Calculated properties

| Crystal | Symmetry | Case | Theory | Remark | Result | experiment |
|---|---|---|---|---|---|---|
| WMoS4 | - | sheet, +1% uniaxial strain in its plane, at right angles to a shortest lattice vector | PBE+SOC | - | work function φ 5.66 eV | - |
| ordered Sr0.5Ca0.5TiO3 | I-42m | - | rigid-ion Morse (force field) | - | mean atomic volume 11.7 A^3/atom | - |
| Fe2Co5Ni3 | P3m1 | - | PBEsol | - | mass per unit volume 9.206 g cm⁻³; average nearest-neighbour interatomic distance 2.434 Å; unit-cell edge length a 2.451 Å; unit-cell edge length c 20.19 Å; ⟨d⟩ from the Ni site to its 12 NNs 2.454 Å | - |
| YTaO4 | P21 | - | PBEsol | - | formation enthalpy -3.28 eV per atom | YTaO4 (M' monoclinic, P2/c): formation enthalpy = -2067 kJ/mol (powder, 298 K, oxide melt solution calorimetry with literature oxide enthalpies) |
| LiMgP | P4/nmm | - | PET-OMat-S (machine-learned potential) | without LO-TO splitting | maximum zone-center phonon frequency (no LO-TO splitting) 388 1/cm | - |
| wurtzite HgS | P63mc | started as wurtzite | r²SCAN | - | mass per unit volume 7.374 g cm⁻³; average nearest-neighbour interatomic distance 2.569 Å; unit-cell edge length a 4.201 Å; unit-cell edge length c 6.854 Å; shortest Hg–X distance (X any atom) 2.569 Å | HgS (phase not stated): density = 8.1 g/cm³ |
| VO2 | I4/mmm | spins ferromagnetic | PBE | - | DOS near EF (about ±0.4 eV) 0.402 states/eV per atom; degree of spin polarisation around EF 75.58 %; highest spin moment of any atom 0.932 μB | - |
| Hf2ZrS6 | - | atomically thin sheet, +2% biaxial strain in its plane | PBEsol | - | harmonic mean of the directional hole effective masses 0.249 m0; mean in-plane 2D stress (positive = tensile) 1.797 N/m | - |
| ordered HfGe0.5Si0.5O4 | I-4 | -3% uniaxial strain along [100] | MACE-MPA-0 (machine-learned potential) | - | mean atomic volume 10.1 A^3/atom | - |
| CoAg | P-6m2 | -1% uniaxial strain along [11-20] | EAM (force field) | - | elastic strain energy 0.654 meV/atom; uniaxial stress (tension positive) -1.483 GPa | - |
| Ti3S2Se4 | - | atomically thin sheet | LDA | - | theoretical bandgap 0.00 eV | - |
| ordered In0.25Ga0.25Al0.5N | Cm | +2% biaxial strain in the (001) plane | PBE | - | electron effective mass 0.17 m0 | - |
| Fe2Ni2N | P4/mmm | - | MACE-MPA-0 (machine-learned potential) | - | formation enthalpy 0.05 eV per atom | - |
| In5AlP6 | Cm | -1% uniaxial strain along [001] | PBE+D3 | - | electron effective mass 0.08 m0 | - |
| Ta3SbO10 | Pm | - | PET-OMat-S+D3(BJ) (machine-learned potential) | - | mean atomic volume 14.0 A^3/atom | - |
| NbW3S3Se5 | Cm | -1% uniaxial strain along [001] | GFN1-xTB (tight binding) | - | DOS near EF (about ±0.4 eV) 0.304 states/eV per atom; elastic strain energy 0.862 meV/atom; uniaxial stress (tension positive) -1.597 GPa | - |